Task: estimate the PBEsol0+SOC result for Cd substituting for Zn (site 2 of 2) in BeHgZn2Te4 in I-4 (1 in 10).
Answer: theoretical maximum gap around the Fermi energy 2.415 eV and theoretical E_gap (HOMO-LUMO) 2.415 eV

Task: estimate the SOGGA result for S on the N site (S(N)) (site 3 of 7) in rhombohedral indium gallium aluminum nitride In3GaAl3N7 in R3m (1 in 21).
Answer: theoretical maximum gap around the Fermi energy 0.253 eV and theoretical E_gap (HOMO-LUMO) 0.000 eV

Task: estimate the DD-PBE0 result for Ti on the vanadium site (Ti(V)) in monoclinic calcium metavanadate in C2/m (1 in 6).
Answer: theoretical E_gap (HOMO-LUMO) 2.860 eV, net μ_spin per cell 1 μB and maximum local spin moment 0.584 μB

Task: estimate the PBE0-1/3 result for monoclinic Al2SeS2 in Cc.
Answer: theoretical energy band gap 4.48 eV

Task: estimate the hybrid DFT (HSE06) result for Pd on the Cu site (Pd(Cu)) in chalcopyrite copper aluminum diselenide (1 in 16).
Answer: theoretical maximum gap around the Fermi energy 1.333 eV, theoretical E_gap (HOMO-LUMO) 1.333 eV, net μ_spin per cell 1 μB and maximum local spin moment 0.617 μB
In the lab, undoped CuAlSe2 (I-42d) shows a band gap of 2.67 eV (295 K).

Task: estimate the WC result for the (001) surface of Ca3Y in P4/nmm (21.5 Å film).
Answer: electronic density of states near the Fermi level (within about 0.2 eV) 1.308 states/eV per atom

Task: estimate the hybrid DFT (HSE06) result for Cd on the Cu site (Cd(Cu)) in orthorhombic lanthanum copper oxide La2Cu2O5 in Pbam (1 in 8).
Answer: electronic density of states near the Fermi level (within about 0.4 eV) 0.173 states/eV per atom

Q: What does r2SCAN+rVV10 give for Co substituting for Fe (site 2 of 2) in HFeO2 in P1 (1 in 16)?
A: The unit cell dimension a is 3.081 Å, the cell parameter along the b axis is 3.800 Å, the unit cell dimension c is 6.390 Å, the ⟨d⟩ from the doped site to its 6 NNs is 2.016 Å and the lattice volume change on a per-atom basis is -0.249 %.

Task: estimate the PET-MAD-S 1.6 (machine-learned potential) result for tetragonal W-Pd-Cu compound WPd5Cu4 in P4/mmm.
Answer: atomic volume 13.6 Å^3/atom

Task: estimate the sX-LDA result for KZn4P3 in R-3m.
Answer: theoretical direct band gap 1.089 eV

Q: What does DFT (r2SCAN) give for Fe substituting for Pt in fluorite-type PtAl2 in Fm-3m (1 in 16) (remark: doubtful)?
A: The net μ_spin per cell is 2.358 μB.

Q: What does DFT-PBEsol give for tetragonal Ni-In compound NiIn3 (100) in P42/mnm (13.5 Å film)?
A: The work function Φ is 4.24 eV.

Q: What does DFT-PBEsol give for Te on the Sb site (Te(Sb)) (site 2 of 5) in monoclinic Ga2Al4AsSb5 in C2 (1 in 15)?
A: The theoretical maximum gap around the Fermi energy is 0.431 eV and the theoretical E_gap (HOMO-LUMO) is 0.000 eV.

Task: estimate the DFT (r2SCAN) result for Mo on the Ta site (Mo(Ta)) in hexagonal Ta-Ni-Zn compound Ta2Ni3Zn in P63/mmc (1 in 12).
Answer: unit cell dimension a 4.841 Å, unit cell dimension c 7.679 Å, ⟨d⟩ from the doped site to its 16 NNs 2.826 Å and lattice volume change on a per-atom basis -0.418 %

Task: estimate the r2SCAN+SOC result for tetragonal Ca-Sc-Pt compound CaSc2Pt3 (110) in P4/mmm (9.2 Å film).
Answer: work function Φ 3.40 eV

Q: What does DFT (r2SCAN) give for monoclinic Ca2Au4SO7 in C2 (far pair)?
A: The E_int of the pair (< 0 for attraction) is 0.052 eV.

Q: What does vdW-DF-cx give for tetragonal Fe-Pt-Ni compound Fe3Pt2Ni (101) in P4/mmm (10.3 Å film)?
A: The electronic density of states near the Fermi level (within about 0.2 eV) is 0.885 states/eV per atom, the spin polarization P close to the Fermi level is -57.90 % and the maximum local spin moment is 3.071 μB.

Q: What does TM give for monoclinic Ag-In compound Ag2In3 (110) in C2/m (9.0 Å film) (remark: doubtful)?
A: The electronic density of states near the Fermi level (within about 0.2 eV) is 0.354 states/eV per atom.

Task: estimate the hybrid DFT (HSE06) result for trigonal Pb4Cd2Se5Te (10-10) in P-3m1 (3.7 Å film).
Answer: ionization potential (IP) 5.29 eV

Q: What does HSE06+D3(BJ) give for an atomically thin sheet of rhombohedral nickel(II) telluride in R3m (2 layers)?
A: The electronic density of states near the Fermi level (within about 0.2 eV) is 0.550 states/eV per atom.

Task: estimate the DFT-PBEsol result for monoclinic titanium selenide Ti2Se in C2/m.
Answer: electronic density of states near the Fermi level (within about 0.4 eV) 0.941 states/eV per atom

Task: estimate the DFT (r2SCAN) result for Sr4AlGa5 in Amm2.
Answer: bulk elastic modulus 39 GPa

Q: What does mBEEF give for hexagonal barium palladium oxide BaPdO3 (11-20) in P63mc (11.3 Å film) (remark: doubtful: it includes the strain energy of another functional's geometry)?
A: The surface energy is 0.66 J/m^2.

Task: estimate the PET-OMat-S (machine-learned potential) result for orthorhombic Pd-Ag-Sn compound Pd3Ag2Sn in Cmmm.
Answer: bulk elastic modulus 121 GPa